OsMn (space group Pm3̄m), NSP calculation; DFT (r2SCAN); calculated band gap: 0.00 eV
K2SO4 (space group P-3m1); hybrid DFT (HSE06); calculated band gap: 7.10 eV
rhombohedral AlBiO₃; hybrid DFT (HSE06); calculated band gap: 4.14 eV
KTe (space group P6₃/mmc); hybrid DFT (HSE06); calculated band gap: 1.50 eV
Ba₂NCl (space group R3̄m); hybrid DFT (HSE06); calculated band gap: 1.89 eV
ZnK₄P₂ (space group R3̄m); hybrid DFT (HSE06); calculated band gap: 1.69 eV
Cd₃K₂RbSb₃ (space group P6̄2m); HSEsol; calculated band gap: 0.61 eV
Be₃ZnSe₄ (space group P4̄3m); hybrid DFT (HSE06); calculated band gap: 3.54 eV
Sr2Pb (space group Pnma); DFT (PBE); calculated band gap: 0.00 eV
HfZnTeO₆ (space group P312); r²SCANh; calculated band gap: 4.49 eV
CuLi₄O₂F₃ (space group C2/m); hybrid DFT (HSE06); calculated band gap: 2.83 eV
CuKF₄ (space group C2/c); r²SCAN+rVV10; calculated band gap: 1.28 eV
SrPb2WO6 (space group P21/c); DFT (PBE); calculated band gap: 2.20 eV
VAg₂KS₄ (space group P2); hybrid DFT (HSE06); calculated band gap: 1.56 eV
VTi₂MnO₈ (space group Cm); DFT (PBE); calculated band gap: 0.57 eV
double perovskite WCoCa₂O₆; r²SCAN+U; calculated band gap: 2.86 eV
Ba₄PI₄F (space group I222); hybrid DFT (HSE06); calculated band gap: 1.84 eV
CuLiO₂ (space group P3m1); DFT (r2SCAN); calculated band gap: 0.99 eV
FeCoFrO₄ (space group F4̄3m); r²SCAN+U; calculated band gap: 1.95 eV
BiOF (space group I4₁22); hybrid DFT (HSE06); calculated band gap: 4.71 eV; vs experiment: BiOF (P4/nmm): band gap 3.4 eV
Cu₃Rb₃As₂ (space group R3̄m); DD-r²SCANH with spin-orbit coupling; calculated band gap: 2.45 eV
WP2 (space group C2/m); hybrid DFT (HSE06); calculated band gap: 0.00 eV; vs experiment: WP2 (Cmc21): band gap 0 eV (a metal, no gap)
YbBr₂ (space group Pnma); hybrid DFT (HSE06); calculated band gap: 3.27 eV
Pb5S2I6 (space group C2/m); DFT (PBE); calculated band gap: 1.89 eV; vs experiment: band gap 1.73 eV (diffuse reflectance)
CeTh7 (space group Fm-3m); DFT (r2SCAN); calculated band gap: 0.00 eV
BaSb₂O₄ (space group C2/c); hybrid DFT (HSE06); calculated band gap: 2.87 eV
Cs2NaAsO4 (space group P21/m); DFT (PBE); calculated band gap: 3.62 eV
Ba2IrTaS6 (space group P-3m1), start: r²SCAN; GW (G0W0@r²SCAN); calculated band gap: 1.76 eV
Cu₂MgCaP₂ (space group P3̄m1); DFT (r2SCAN); calculated band gap: 0.00 eV
K₂CuC₂O₆ (space group C2/m); DFT (r2SCAN); calculated band gap: 0.57 eV
HgPo (space group P3121); hybrid DFT (HSE06); calculated band gap: 0.49 eV
SrLiC₂N (space group P1); hybrid DFT (HSE06); calculated band gap: 3.39 eV